Simulation summary

Calculations on Sc2Ni3Ru [P6_3/mmc, No. 194] with r²SCAN yield a mean atomic volume of 14.1 Å^3/atom.

Calculations on the (001) surface plane of LiBaB3S6 [Cc, No. 9] with r²SCAN (remark: may be polar) yield a surface energy per unit area of 0.21 J/m2.

Calculations on the (111) surface plane of Ti2AlSi3 [Amm2, No. 38] with r2SCAN+rVV10 yield a surface energy per unit area of 2.06 J/m2.

With RPA on RPBE's orbitals, for r2SCAN's lowest face, we obtain for D022 VNi3 an E_surf (RPA) of 2.61 J/m2.

Calculations on Sr2LaFe2O7 [I4/mmm, No. 139] with r2SCAN+U yield a bulk modulus B of 151 GPa.

With r²SCAN, we obtain for Gd7TmGa8O24 [Cm, No. 8] a density ρ of 8.23 g/cm3 and a formation energy with respect to competing phases of 29 meV atom⁻¹.

With RPBE, we obtain for Ti3S [Cmcm, No. 63] (remark: −2.60 eV on another face) an E_ads(Cl) from RPBE of -2.37 eV.

With HSE, we obtain for MnSb2O6 (manganese antimonate) [P321, No. 150] a computed bandgap of 2.28 eV. In the lab, MnSb2O6 (P321) shows a band gap of 1.78 eV (nanostructure, photoacoustic spectroscopy).

With HSE, we obtain for Li2Ba2CeO5 [C2/m, No. 12] a net spin moment of 0.00 μB/atom.

With HSE, we obtain for Bi3SbTe6 [R-3m, No. 166] a computed minimum direct energy gap of 0.76 eV and a computed electronic band gap E_g with SOC included of 0.09 eV.

Calculations on Ba7PbTa32O88 [P312, No. 149] with r²SCAN yield a mean atomic volume of 13.4 Å^3/atom.

Calculations on Ga7BN8 [Cm, No. 8] with HSE yield a formation energy from the elements of -0.52 eV atom⁻¹.